HSE06@PBE gives a sheet of orthorhombic GeS (Pnma) (2 layers) a theoretical minimum direct band gap of 2.112 eV. Measurements on bulk GeS (Pnma) find a smallest direct gap of 1.59 eV (single crystal, 295 K, photoreflectance).